According to GGA-PBE, silicon(IV) oxide (I4₁/amd, no. 141) has a calculated VBM–CBM gap of 6.1 eV. Measurements on SiO2 (α-quartz, P3121) find a band gap of 8.9 eV.

At the DFT-LDA level, ordered SnS₀.₅Se₀.₅ (Cm, no. 8) (remark: doubtful) shows a calculated VBM–CBM gap of 0.5 eV.

According to GGA-PBEsol, SiCO4 (C2) (at 7.5 GPa) has a calculated VBM–CBM gap of 4.7 eV.

At the r2SCAN+D3(BJ) level, In2GaAlSb4 (Pm) shows a calculated VBM–CBM gap of 0.5 eV.

According to GGA-PBEsol, bismuth nickel aluminum oxide (Bi₂NiAlO₆) (R3, no. 146) has a calculated VBM–CBM gap of 0.0 eV.

At the rev-vdW-DF2 level, cubic SrTaO₃ shows a calculated VBM–CBM gap of 0.0 eV.

According to GGA-PBE, intermetallic FeCoNi (P2/m, no. 10) (under uniaxial strain of -1.6% in the [001] direction) has a calculated VBM–CBM gap of 0.0 eV.

According to GGA-PBE, spinel tricobalt tetraoxide (+1.5% strain along [001], no Poisson relaxation) (remark: doubtful) has a calculated VBM–CBM gap of 0.0 eV.

At the GGA-PBE level, ordered W₀.₇₅Mo₀.₂₅O₃ (P4/mmm, no. 123) (pressure: 9 GPa) shows a calculated VBM–CBM gap of 0.3 eV.

At the B3LYP level, CuPt-ordered Ga2PAs (R3m) shows a calculated VBM–CBM gap of 2.2 eV. As measured, Ga2PAs (alloy, F-43m) has a band gap of 2.0 eV (300 K).

According to GGA-PBE, intermetallic TaMo₅ (Cmmm, no. 65) (under biaxial strain of +1% in the (001) plane) has a calculated VBM–CBM gap of 0.0 eV.

According to DFT-LDA, copper magnesium arsenide (CuMg₄As₃) (P6̄m2, no. 187) has a calculated VBM–CBM gap of 0.0 eV.

At the GGA-PBE level, ordered Cd₀.₅Zn₀.₅Te (P3m1, no. 156) (under biaxial strain of +1.5% in the (0001) plane) shows a calculated VBM–CBM gap of 0.6 eV.

According to PW91, Ti3NiSi4 (Pm) has a calculated VBM–CBM gap of 0.0 eV.

At the GGA-PBE level, Hf1 La1 Li1 O6 Zr1 (I4̄, no. 82) shows a calculated VBM–CBM gap of 3.7 eV.

At the GGA-PBE level, In1 O7 Sc1 Si2 (C2, no. 5) (under biaxial strain of -1% in the (010) plane) shows a calculated VBM–CBM gap of 3.7 eV.

According to optB88-vdW, ordered W₀.₇₅Mo₀.₂₅S₂ (Imm2, no. 44) (-3% strain along [100], no Poisson relaxation) has a calculated VBM–CBM gap of 1.0 eV. In the lab, W0.75Mo0.25S2 (alloy, P63/mmc) shows an optical gap of 1.9 eV (1 layer, reflectance contrast at room temperature).

At the GGA-PBE level, Cd2SeTe (R3m) shows a calculated VBM–CBM gap of 0.2 eV.

According to GW (G0W0 from LDA), cubic barium titanium oxide (under biaxial strain of +0.75% in the (001) plane) has a calculated VBM–CBM gap of 3.1 eV. In the lab, unstrained BaTiO3 (Pm-3m) shows a band gap of 3.41 eV (thermal gap from high-temperature equilibrium conductivity (above 600 C), conductivity minimum vs PO2).

According to HSEsol, hafnium vanadium nitride (Hf₂VN₃) (P2₁/m, no. 11) (ferromagnetically ordered) has a calculated VBM–CBM gap of 0.0 eV.

At the r2SCAN+rVV10 level, lead tin iodide (PbSnI₄) (R3̄m, no. 166) (under biaxial strain of +1.5% in the (0001) plane) shows a calculated VBM–CBM gap of 2.2 eV.

At the vdW-DF-C09 level, ordered Ga₀.₆In₀.₄Sb (Imm2, no. 44) shows a calculated VBM–CBM gap of 0.0 eV. Experiment gives Ga0.6In0.4Sb (alloy, F-43m) a band gap of 0.4 eV (polycrystal, 300 K, electrical and optical).

At the r2SCAN meta-GGA level, Nb2CN (Pm) shows a calculated VBM–CBM gap of 0.0 eV.

At the GGA-PBE level, molybdenum chromium oxide (MoCrO₆) (Pm, no. 6) shows a calculated VBM–CBM gap of 1.9 eV.